Crystal, Symmetry, Case, observed, Method, Remark, Result
V, Im-3m, at 6 GPa, V (Im-3m) at ambient pressure: volume 13.72 Å³/atom (diffraction), WC, -, mean atomic volume 13 Å^3/atom
Ag2Ge2O3, "R-3m, #166", under 1.5 GPa pressure, -, HSE06@PBE, -, theoretical band gap E_g 2.1 eV
PtWSe4, "P2/m, #10", -, -, r2SCAN+rVV10, doubtful: it includes the strain energy of another functional's geometry, formation enthalpy -0.2 eV atom⁻¹
KBiO2, "R-3m, #166", under 2.5 GPa pressure, -, r2SCAN, -, electron effective mass 0.36 m_e